Calculated properties

Calculations on K2H6GeO6 [#148] (lattice parameters set to K2H6PbO6 values) with r2SCAN yield a mean nearest-neighbour (NN) spacing of 1.269 Å and a ⟨d⟩ from the Ge site to its 6 NNs of 1.917 Å.
Calculations on stannite-type Cu2CdSiTe4 ((001) in-plane biaxial strain of +1.5%) with LDA (remark: without LO-TO splitting) yield an ω_max(Γ) of 351 cm-1.
With LDA, we obtain for Al6P5As [#25] a mean atomic volume of 21 Å^3/atom.
With r2SCAN, we obtain for CaRh3SiGe [#187] (remark: doubtful) a near-Fermi-level density of states (DOS, window half-width ≈ 0.2 eV) of 0.278 states/eV per atom.
Calculations on InNbO4 [I41md] with HSE06 yield a theoretical lowest direct band-gap energy E_dir of 3.746 eV.
With GAM, we obtain for Rb2Zn2AsSb [#187] (remark: without LO-TO splitting) an ω_max(Γ) of 186 cm-1.
When Al0.75Ga0.25N (alloy, wurtzite, P63mc) is measured, the band gap is 5.25 eV (film, 300 K, deep-UV photoluminescence). With HSE06, we obtain for GaAl3N4 [#115] ((100) biaxial strain, ε∥ = +2%, ε⊥ = 0) a theoretical band gap of 4.3 eV.
Calculations on Hg5S2Te3 [#160] with PBEsol yield a mean atomic volume of 31 Å^3/atom.
With HSE06, we obtain for CsAuMgTe2 [#67] (remark: without LO-TO splitting) an ω_max(Γ) of 281 cm-1.
Calculations on δ-tungsten mononitride ((10-10) biaxial strain, ε∥ = +2%, ε⊥ = 0) with HSE06 (remark: without LO-TO splitting) yield an ω_max(Γ) of 450 cm-1.
With PBEsol+U, we obtain for SrPtO3 [#186] a mean atomic volume of 14 Å^3/atom.
With HSE06+D3(BJ), we obtain for AlSe [R-3m] a frequency of the lowest Γ-point optical mode (negative values denote imaginary frequencies) of 66.33 cm-1.
In experiments on unstrained BaF2 (fluorite, Fm-3m), the highest zone-centre phonon is 240.9 cm⁻¹ (single crystal, 300 K, Raman spectroscopy). Calculations on cubic barium difluoride ((110) in-plane biaxial strain of +0.8%) with PET-OMat-S (machine-learned potential) (remark: without LO-TO splitting) yield an ω_max(Γ) of 234 cm-1.
Calculations on Ag2AuIn [#123] (lattice parameters set to Pd2AuIn values) with LDA (VWN) yield a theoretical band gap of 0.0 eV.
Calculations on TiNiSb [F-43m] with PBEsol+DMFT yield a largest local d moment surviving at long times in the paramagnet of 0.327 μB, a largest instantaneous d-shell magnetic moment of 1.675 μB and a ratio of the quasiparticle effective mass to the band mass of 1.313.
Calculations on KRbMg3GeP4 [#3] with PBEsol yield a mean atomic volume of 25 Å^3/atom.